Computed values

At the HSE06@PBE level, spinel zinc gallate (space group Fd-3m) shows a calculated energy band gap of 4.30 eV.
At the SCAN level, ordered Ge0.2Si0.8 (space group R-3m) shows a calculated energy band gap of 0.77 eV. Experimentally, Ge0.2Si0.8 (alloy, amorphous) has an optical gap of 1.62 eV (film, hydrogenated (a-Si1-xGex:H), glow discharge).
At the PBE0 level, HfTiO4 (space group I-4m2) (at 10 GPa) shows a calculated energy band gap of 4.60 eV. In experiments on HfTiO4 (orthorhombic, Pbcn), the optical gap is 3.42 eV (film, annealed, indirect allowed transition, XPS Hf:Ti 0.38:0.62, optical absorption).
According to PBEsol, Ag4O4V (space group I-4) (-0.5% isotropic strain within the (100) plane) has a calculated energy band gap of 0.00 eV.
At the LDA level, SnGe3Se4 (space group Pm) shows a calculated energy band gap of 0.26 eV.
According to GW (G0W0@PBE), tetragonal perovskite lead titanium oxide has a calculated energy band gap of 3.82 eV.
At the HSE06@PBE level, ordered GaP0.5As0.5 (space group Cmm2) (uniaxial strain ε = -1% along [100]) shows a calculated energy band gap of 1.94 eV. When unstrained GaP0.5As0.5 (alloy, F-43m) is measured, the band gap is 2.0 eV (300 K).
According to LDA, caesium germanium chloride (space group R3m) has a calculated energy band gap of 0.34 eV.
At the LDA+U level, ordered CdS0.5Te0.5 (space group P-4m2) shows a calculated energy band gap of 0.39 eV.
At the HSE06 level, AgCuK4P2 (space group C2/m) (+1.5% isotropic strain within the (100) plane) shows a calculated energy band gap of 1.71 eV.
According to PBEsol, O4SnW (space group Pnna) ((010) biaxial strain, ε∥ = +2.4%, ε⊥ = 0) has a calculated energy band gap of 1.38 eV. When unstrained O4SnW (α, Pnna) is measured, the band gap is 1.7 eV (approximate).
According to PBE0@PBE, NaInO2 (space group R-3m) (+2% uniaxial strain along [11-20]) has a calculated energy band gap of 4.11 eV. Measurements on unstrained NaInO2 (rhombohedral delafossite, R-3m) find a band gap of 3.9 eV (powder, diffuse reflectance spectroscopy).
According to revTPSS, CaMn2O4 (space group C2/c) has a calculated energy band gap of 1.67 eV.
At the GW (G0W0@PBEsol) level, ordered InGa0.5Al0.5O3 (space group R3) shows a calculated energy band gap of 3.73 eV.
At the HSE06 level, AgCs2F6Sc (space group Fm-3m) (at the lattice parameters of Cs2AgGaF6) shows a calculated energy band gap of 5.71 eV.
According to revPBE, F3LiMn (space group P213) (remark: not the ground state) has a calculated energy band gap of 2.50 eV.
At the HSE06@PBE level, ordered W0.5Mo0.5Se0.5Te1.5 (space group P3m1) (+1% isotropic strain within the (0001) plane) (remark: doubtful: the step to a band edge, which was taken from another method's bands, may not hold here) shows a calculated energy band gap of 1.01 eV.
At the r2SCAN level, zinc-blende titanium monocarbide shows a calculated energy band gap of 0.64 eV.
At the HSE06@PBE level, a 2D form of zirconium nitride chloride shows a calculated energy band gap of 3.16 eV.
According to LAK, Ge3Rh2Zn (space group Fmm2) (at the lattice parameters of Rh2CdGe3) has a calculated energy band gap of 0.00 eV.
At the GW (G0W0@LDA) level, antifluorite Li2S (space group Fm-3m) (+3.6% biaxial strain in the (110) plane) shows a calculated energy band gap of 5.01 eV.
At the HSE06@PBE level, antimony triiodide (space group R-3) (at the lattice parameters of AsI3) shows a calculated energy band gap of 2.55 eV. Experimentally, unstrained SbI3 (R-3) has a band gap of 2.3 eV.
According to HSE06@PBE, high quartz (silicon dioxide) has a calculated energy band gap of 7.53 eV. When SiO2 (phase not stated) is measured, the band gap is 9.0 eV (indirect).
According to LDA, Bi2MnTe4 (space group R-3m) (uniaxial strain ε = -3% along [11-20]) has a calculated energy band gap of 0.00 eV. Experimentally, unstrained Bi2MnTe4 (R-3m) has a band gap of 0.17 eV (single crystal, 30 K, infrared interband onset).
According to optB88-vdW, In5Bi3 (space group I4/mcm) (-2% uniaxial strain along [110]) has a calculated energy band gap of 0.00 eV. Experiment gives unstrained In5Bi3 (I4/mcm) a band gap of 0 eV (a metal, no gap).
According to PBE, Ti2SeTe3 (space group P-3m1) has a calculated energy band gap of 0.00 eV.
According to r2SCAN, S6SeZn7 (space group Imm2) ((001) biaxial strain, ε∥ = -1.5%, ε⊥ = 0) has a calculated energy band gap of 2.50 eV.
At the r2SCAN level, a 2D form of TaTe4W (biaxially strained in plane by -1.5%) shows a calculated energy band gap of 0.00 eV.
According to LDA, 1T-HfSe2 (space group P-3m1) has a calculated energy band gap of 0.15 eV. Experiment gives it a band gap of 1.13 eV (1T octahedral layered).
According to optB88-vdW, 2H-SiC (space group P63mc) (at 5 GPa) has a calculated energy band gap of 2.44 eV. Measurements on SiC (2H, P63mc) at ambient pressure find a band gap of 3.3 eV (indirect).
According to HSE06, Ca2Ge (space group Fm-3m) has a calculated energy band gap of 1.04 eV.
According to PBEsol, lutetium(III) sulfide (space group R-3c) has a calculated energy band gap of 2.28 eV. In experiments on it, the band gap is 3.2 eV.